Computed values

When Cd3SbBr3 (Pm-3m) is calculated with PET-OMat-S (machine-learned potential), the GH is 16.37 GPa, the aggregate Young's modulus Y (VRH) is 42.46 GPa, the single-crystal elastic constant C11 is 66.94 GPa, the single-crystal elastic constant C12 is 18.77 GPa, the single-crystal elastic constant C44 is 12.59 GPa and the Poisson's ratio from the Hill-averaged bulk and shear moduli is 0.297.
We ran DD-r2SCANH on Ba3SSe2 (Immm, no. 71) (+3% shear strain between [001] and [100]) and found that its theoretical band gap is 3.44 eV.
When O5PdRaSr2 (Immm, no. 71) is calculated with HSE (remark: doubtful), the theoretical band gap is 1.10 eV.
We ran r²SCAN on GaIr4Mn3 (Pmmm, no. 47) and found that its magnetization M is 1.31 μB per atom.
When A15 Cr3Ir (at 15 GPa) is calculated with GGA-PBEsol, the DOS within ~0.2 eV of EF is 1.370 states/eV per atom.
We ran r²SCAN on BeLi2SiTe4 (P1, no. 1) and found that its mean atomic volume is 29.5 Å³/atom.
We ran GGA-PBEsol on Au3InO6 (P-1, no. 2) (remark: doubtful: it relaxed to a cell whose proportions differ from the given one's by over 8%) and found that its electron band mass is 1.51 m_0.
When KTlPb2Br6 (R3) is calculated with HSE, the theoretical minimum direct band gap is 3.183 eV and the median energy of optical transitions is 6.472 eV.
We ran PET-OMat-S (machine-learned potential) on Au2CdS4Si (Pmn21, no. 31) and found that its formation energy per atom is -0.36 eV atom⁻¹.
We ran HSE on AgAuPd2Sn2 (P3m1, no. 156) and found that its mean atomic volume is 18.0 Å³/atom.
When Pt3Ta (Pmmn, no. 59) is calculated with GGA-PBEsol, the ΘD (elastic) is 300.4 K.
When AlCo7 (Fm-3m, no. 225) is calculated with SCAN, the DOS within ~0.2 eV of EF is 0.612 states/eV per atom, the spin polarization around the Fermi energy is -37.45 % and the maximum atom-resolved spin moment is 1.642 Bohr magnetons.
We ran r²SCAN on Fe7Ni2 (P-31m, no. 162) and found that its single-crystal elastic constant C44 is 19.65 GPa and its maximum atom-resolved spin moment is 2.960 Bohr magnetons.
When AlMoNb2 (Pm-3m, no. 221) is calculated with HSE, the DOS within ~0.4 eV of EF is 0.579 states/eV per atom.
We ran r2SCAN+rVV10 on C6H2F2N2O (P212121, no. 19) (remark: doubtful: it includes the strain energy of another functional's geometry) and found that its formation energy per atom is -0.19 eV atom⁻¹.
When unstrained MoN (P63mc) is measured, the volume is 10.01 Å³/atom (diffraction). We ran r²SCAN on molybdenum mononitride (P63/mmc, no. 194) (+2.4% uniaxial strain along [1-100]) and found that its mean atomic volume is 10.1 Å³/atom.
When Ca2MoSeO8 (I-4) is calculated with r2SCAN+rVV10, the theoretical band gap is 4.36 eV.
When Hg3Pb2S2Te3 (Cm, no. 8) (on the lattice of Cd2Hg3S2Te3) is calculated with B3PW91, the theoretical minimum direct band gap is 1.194 eV.
We ran r²SCAN on Ni2TaZn3 (P4/mmm, no. 123) and found that its DOS within ~0.2 eV of EF is 0.482 states/eV per atom.
When Al2SeSi (I-42d, no. 122) (at 4 GPa) is calculated with WC, the mean atomic volume is 22.1 Å³/atom.
Experimentally, unstrained Tl2SnCl6 (Fm-3m) has a volume of 27.53 Å³/atom (diffraction). We ran MS2 on thallium hexachlorostannate (Fm-3m, no. 225) (+1.5% biaxial strain in the (001) plane) and found that its mean atomic volume is 28.2 Å³/atom.
We ran GGA-PBEsol on C2N2V3W (P-6m2, no. 187) and found that its formation energy per atom is -0.58 eV atom⁻¹.
Experimentally, EuSe2 (tetragonal, I4/mcm) has a saturation moment per atom of 2.333 μB (single crystal, in a saturating field, 2 K, isothermal magnetisation). We ran HSEsol on europium diselenide (P4/nmm, no. 129) and found that its magnetization M is 2.07 μB per atom.
When C6H4ClNO (P21, no. 4) (-1% biaxial strain in the (100) plane) is calculated with DD-r2SCANH, the theoretical band gap is 3.27 eV.